- Fe8Co2SnSi [I4/mmm]: GGA-PBEsol V/N 11 A^3/atom
- ordered Hg0.5Cd0.5Se [Cm], at 4 GPa: r²SCAN V/N 27 A^3/atom
- Sr3Ag2Mg2P4 [P-3m1], biaxially strained by +2% in the (10-10) plane: GGA-PBEsol V/N 23 A^3/atom
- trimanganese silicide (Mn3Si) [Pm-3n]: GGA-PBEsol V/N 11 A^3/atom; vs experiment: Mn3Si (Fm-3m): volume 11.67 Å³/atom (diffraction)
- PbTi2O5 [Pmmn], at 4.5 GPa: PET-MAD-S 1.6+D3(BJ) (machine-learned potential) V/N 12 A^3/atom
- AuCuIn2Se4 [I-4]: GGA-PBEsol V/N 26 A^3/atom
- MoPd2 [Immm]: GGA-PBEsol V/N 15 A^3/atom
- SrRhGe3 [I4mm]: LDA V/N 19 A^3/atom